Computed values

AsNiO₆Zn₂ (space group C2/c) / r2SCAN+U / gap slope with pressure: 9.9 meV/GPa / calculated gap slope with log volume: -1.71 eV / calculated least direct gap slope with log volume: -1.77 eV / log moment slope with log volume: 1.23 / hydrostatic bulk modulus: 173 GPa
O₄SSn (space group Pnma) / r2SCAN+rVV10 / gap slope with pressure: -96.4 meV/GPa / calculated gap slope with log volume: 2.55 eV / calculated least direct gap slope with log volume: 0.72 eV / hydrostatic bulk modulus: 26.5 GPa
Ti2Ni2AlBi (space group I-42d) / DFT (r2SCAN) / gap slope with pressure: 6.2 meV/GPa / calculated gap slope with log volume: -0.79 eV / calculated least direct gap slope with log volume: -0.79 eV / hydrostatic bulk modulus: 128 GPa
C12H10Cl2N2 (space group P-1) / r2SCAN+rVV10 / gap slope with pressure: -72.9 meV/GPa / calculated gap slope with log volume: 0.90 eV / calculated least direct gap slope with log volume: 0.84 eV / hydrostatic bulk modulus: 12.4 GPa
Eu2(C4O4)2(C2O4)·4H2O (space group P21/c) / r2SCAN+rVV10 / gap slope with pressure: 21.4 meV/GPa / calculated gap slope with log volume: -0.54 eV / calculated least direct gap slope with log volume: -0.41 eV / log moment slope with log volume: 0.17 / hydrostatic bulk modulus: 25.0 GPa
ClMnS₂Sb (space group Pnma) / r2SCAN+rVV10 / gap slope with pressure: 1.6 meV/GPa / calculated gap slope with log volume: -0.07 eV / calculated least direct gap slope with log volume: 0.88 eV / log moment slope with log volume: 0.11 / hydrostatic bulk modulus: 41.6 GPa
AgCrSe2 (space group P63/mmc) / DFT (r2SCAN) / gap slope with pressure: -25.7 meV/GPa / calculated gap slope with log volume: 1.46 eV / calculated least direct gap slope with log volume: 3.76 eV / log moment slope with log volume: 0.54 / hydrostatic bulk modulus: 56.8 GPa; vs experimental value: AgCrSe2 (R3m): bulk modulus = 57.8 GPa (roughly, at room temperature, from ultrasonic speeds of sound)
H₂Na₂Ni₃O₁₀P₂ (space group C2/m) / r2SCAN+U / gap slope with pressure: 4.5 meV/GPa / calculated gap slope with log volume: -0.43 eV / calculated least direct gap slope with log volume: -0.47 eV / log moment slope with log volume: 0.00 / hydrostatic bulk modulus: 96.1 GPa
NH₄C₂HO₄ (space group P2₁/c) / r2SCAN+rVV10 / gap slope with pressure: -69.9 meV/GPa / calculated gap slope with log volume: 1.32 eV / calculated least direct gap slope with log volume: 0.98 eV / hydrostatic bulk modulus: 18.9 GPa
RbCeTe2 (space group R-3m) / r2SCAN+rVV10 / gap slope with pressure: -13.1 meV/GPa / calculated gap slope with log volume: 0.37 eV / calculated least direct gap slope with log volume: 0.37 eV / log moment slope with log volume: 0.10 / hydrostatic bulk modulus: 28.6 GPa
C₄H₈Br₄O₂Sn (space group Pbcn) / r2SCAN+rVV10 / gap slope with pressure: 6.6 meV/GPa / calculated gap slope with log volume: -0.10 eV / calculated least direct gap slope with log volume: -0.12 eV / hydrostatic bulk modulus: 15.3 GPa
CFN₂Y (space group Cmcm) / DFT (r2SCAN) / gap slope with pressure: -7.6 meV/GPa / calculated gap slope with log volume: 0.66 eV / calculated least direct gap slope with log volume: 0.66 eV / hydrostatic bulk modulus: 85.9 GPa
delafossite CuO₂Y (space group R3̄m) / DFT (r2SCAN) / gap slope with pressure: 0.3 meV/GPa / calculated gap slope with log volume: -0.04 eV / calculated least direct gap slope with log volume: -0.02 eV / hydrostatic bulk modulus: 124 GPa
Li4Ba2SrAs4 (space group Immm) / DFT (r2SCAN) / gap slope with pressure: -14.3 meV/GPa / calculated gap slope with log volume: 0.59 eV / calculated least direct gap slope with log volume: 0.38 eV / hydrostatic bulk modulus: 41.1 GPa
CuO₆SbSn (space group P4₂nm) / DFT (r2SCAN) / gap slope with pressure: 26.1 meV/GPa / calculated gap slope with log volume: -5.11 eV / calculated least direct gap slope with log volume: -5.22 eV / log moment slope with log volume: -0.09 / hydrostatic bulk modulus: 196 GPa
C14H15NO3 (space group P21) / r2SCAN+rVV10 / gap slope with pressure: -110 meV/GPa / calculated gap slope with log volume: 1.23 eV / calculated least direct gap slope with log volume: 1.07 eV / hydrostatic bulk modulus: 11.2 GPa
Fe₅NiO₈ (space group C2/m) / r2SCAN+U / gap slope with pressure: -10.6 meV/GPa / calculated gap slope with log volume: 2.05 eV / calculated least direct gap slope with log volume: 2.01 eV / log moment slope with log volume: 0.14 / hydrostatic bulk modulus: 194 GPa
V6O5F19 (space group P1) / r2SCAN+U+rVV10 / gap slope with pressure: -8.1 meV/GPa / calculated gap slope with log volume: 0.21 eV / calculated least direct gap slope with log volume: 0.21 eV / hydrostatic bulk modulus: 25.4 GPa
LiCuGa2Te4 (space group I-4) / r2SCAN+rVV10 / gap slope with pressure: 51.7 meV/GPa / calculated gap slope with log volume: -2.26 eV / calculated least direct gap slope with log volume: -4.40 eV / hydrostatic bulk modulus: 43.6 GPa
Cl₅NbORb₂ (space group I4mm) / r2SCAN+rVV10 / gap slope with pressure: -75.2 meV/GPa / calculated gap slope with log volume: 1.31 eV / calculated least direct gap slope with log volume: 1.36 eV / hydrostatic bulk modulus: 17.4 GPa
MgCdTe2 (space group P-4m2) / r2SCAN+rVV10 / gap slope with pressure: 89.0 meV/GPa / calculated gap slope with log volume: -3.60 eV / calculated least direct gap slope with log volume: -3.60 eV / hydrostatic bulk modulus: 40.5 GPa
FeKO₄Pd (space group P2/m) / r2SCAN+U / gap slope with pressure: -5.3 meV/GPa / calculated gap slope with log volume: 0.40 eV / calculated least direct gap slope with log volume: 0.52 eV / log moment slope with log volume: 0.01 / hydrostatic bulk modulus: 74.5 GPa
EuK₄P₂S₈ (space group Ibam) / r2SCAN+rVV10 / gap slope with pressure: -28.1 meV/GPa / calculated gap slope with log volume: 0.72 eV / calculated least direct gap slope with log volume: 0.71 eV / log moment slope with log volume: 0.00 / hydrostatic bulk modulus: 25.7 GPa
CaCu2O4 (space group I41/amd) / DFT (r2SCAN) / gap slope with pressure: -27.7 meV/GPa / calculated gap slope with log volume: 1.01 eV / calculated least direct gap slope with log volume: 1.41 eV / hydrostatic bulk modulus: 36.6 GPa
In₂O₈SnTe (space group Cmmm) / DFT (r2SCAN) / gap slope with pressure: 47.7 meV/GPa / calculated gap slope with log volume: -8.23 eV / calculated least direct gap slope with log volume: -8.23 eV / hydrostatic bulk modulus: 172 GPa
I₃KO₁₃V₂ (space group Ima2) / DFT (r2SCAN) / gap slope with pressure: -61.7 meV/GPa / calculated gap slope with log volume: 1.79 eV / calculated least direct gap slope with log volume: 1.97 eV / hydrostatic bulk modulus: 29.0 GPa
InNi₂S₂Se (space group Cc) / DFT (r2SCAN) / gap slope with pressure: -35.3 meV/GPa / calculated gap slope with log volume: 2.20 eV / calculated least direct gap slope with log volume: 2.11 eV / log moment slope with log volume: 1.49 / hydrostatic bulk modulus: 62.3 GPa
BaGa₄Te₇ (space group Pmn2₁) / r2SCAN+rVV10 / gap slope with pressure: -179 meV/GPa / calculated gap slope with log volume: 4.24 eV / calculated least direct gap slope with log volume: 4.17 eV / hydrostatic bulk modulus: 23.7 GPa
PdSe2O5 (space group C2/c) / r2SCAN+rVV10 / gap slope with pressure: -39.4 meV/GPa / calculated gap slope with log volume: 1.10 eV / calculated least direct gap slope with log volume: 1.09 eV / hydrostatic bulk modulus: 27.9 GPa
Ba₅Cr₃FO₁₂ (space group P6₃) / r2SCAN+U / gap slope with pressure: 0.9 meV/GPa / calculated gap slope with log volume: -0.06 eV / calculated least direct gap slope with log volume: -0.08 eV / log moment slope with log volume: 0.13 / hydrostatic bulk modulus: 63.7 GPa
Nb4VO12 (space group P1) / r2SCAN+U / gap slope with pressure: -15.1 meV/GPa / calculated gap slope with log volume: 1.34 eV / log moment slope with log volume: 0.28 / hydrostatic bulk modulus: 88.2 GPa
BLaO₆W (space group P2₁) / DFT (r2SCAN) / gap slope with pressure: -24.5 meV/GPa / calculated gap slope with log volume: 2.75 eV / calculated least direct gap slope with log volume: 2.45 eV / hydrostatic bulk modulus: 112 GPa